Simulation summary

formula, space group, system, observed, theory, remark, result
Zr2CrRe2B6, "C2/c, monoclinic", -, -, PBE, -, enthalpy of formation -0.5 eV atom⁻¹
InAlSb2, P-4m2, +1.5% shear strain between [001] and [110], -, PBE, -, minimum optical phonon frequency ω_min at the Γ point (imaginary modes negative) 51.03 cm-1
Pb3Si5, C222, -, -, LDA, -, enthalpy of formation 0.3 eV atom⁻¹
HZO (HfZrO4), "Pc, monoclinic", under biaxial strain of -2.4% in the (001) plane, -, PET-OMAD-S (machine-learned potential), without LO-TO splitting, top zone-centre optical mode 737 cm-1
Pt3S2Se4, "Cm, monoclinic", -, -, PBE, -, density of states within about 0.2 eV of the Fermi energy 0.172 states/eV per atom
gamma-magnesium orthogermanate, -, under biaxial strain of +2% in the (110) plane, "Mg2GeO4 (spinel, Fd-3m): optical gap = 5.1 eV (film, spectroscopic ellipsometry)", LDA, -, calculated VBM–CBM gap 2.8 eV
FeCoNi2, "Cmmm, orthorhombic", -, -, PET-OMat-S (machine-learned potential), -, minimum optical phonon frequency ω_min at the Γ point (imaginary modes negative) 120.8 cm-1
LiPdAl2, "Fm-3m, cubic", -, -, rSCAN, -, density of states within about 0.2 eV of the Fermi energy 0.213 states/eV per atom; average Fermi velocity 11.20 10⁵ m/s
Sr2PbNbO6, P4/mmm, -, -, rSCAN, -, density of states within about 0.2 eV of the Fermi energy 0.087 states/eV per atom
TiCoGe, "P-62m, hexagonal", -, -, PBEsol, -, net magnetic moment μ 0.0 μB per atom
zinc-blende SiGe, -, -, "Si0.5Ge0.5 (alloy, amorphous): optical gap = 1.43 eV (film, hydrogenated a-Si,Ge:H, about 50 at.% Ge, magnetron sputtered, Tauc plot)", HSE06@PBE, -, calculated VBM–CBM gap 1.1 eV
La2NiGeO6, "P4/mmm, tetragonal", -, -, SCAN, -, net magnetic moment μ 0.2 μB per atom
HfGeSiS6, "P2, monoclinic", -, -, PBE, -, density 2.664 g cm⁻³; average distance from each atom to its closest neighbor 2.198 angstrom; lattice parameter along the a axis 6.536 angstrom; lattice parameter b 7.481 angstrom; lattice parameter c 6.777 angstrom; cell angle beta (conventional cell) 117.5 degrees
ScInAlN3, "P3m1, trigonal", -0.75% uniaxial deformation along [11-20], -, MACE-MPA-0 (machine-learned potential), -, V/N 11 Å³/atom
matlockite-type SrFCl, "P4/nmm, tetragonal", "uniaxial strain ∥ [100]: +3%, transverse dimensions constant", -, r2SCAN, -, hole conductivity effective mass (directional harmonic mean) 1.579 m0
Ba2FeSnO6, "Fm-3m, cubic", -, -, PBEsol, -, maximum local spin moment 3.166 μB; structural energy difference relative to the P4/mmm form 22.28 meV/atom
manganese telluride (MnTe), "P63/mmc, hexagonal", under biaxial strain of +1.2% in the (0001) plane, -, LDA, doubtful, density of states within about 0.2 eV of the Fermi energy 0.245 states/eV per atom
tin telluride (SnTe), "R-3m, rhombohedral", cell parameters taken from PtTe, -, LDA, -, average Fermi velocity 7.992 10⁵ m/s
HfZr2TiO8, "Pmm2, orthorhombic", at a pressure of 2.5 GPa, -, LDA, -, lattice parameter along the a axis 3.484 angstrom; lattice parameter b 6.968 angstrom; lattice parameter c 5.064 angstrom; density 7.252 g cm⁻³; average distance from each atom to its closest neighbor 1.983 angstrom; minimum distance from Zr to its nearest neighbors 1.981 angstrom
WNbO4, "Cmmm, orthorhombic", -, -, PBEsol, -, minimum optical phonon frequency ω_min at the Γ point (imaginary modes negative) 127.3 cm-1
Mg2CdZn3O6, "R3, rhombohedral", -, -, PBEsol, without LO-TO splitting, top zone-centre optical mode 579 cm-1
Sn2GeSiO8, "Pm, monoclinic", under biaxial strain of +1.5% in the (001) plane, -, GW (G0W0 from PBE), -, calculated min. direct gap 3.089 eV
titanium orthosilicate (TiSiO4), "F-43m, cubic", cell parameters taken from GeSiO4, -, HSE06, -, calculated min. direct gap 6.733 eV
wurtzite indium antimonide, -, under biaxial strain of +1.6% in the (0001) plane, unstrained InSb (F-43m): volume = 34.12 Å³/atom (diffraction), MACE-MPA-0+D3(BJ) (machine-learned potential), -, V/N 35 Å³/atom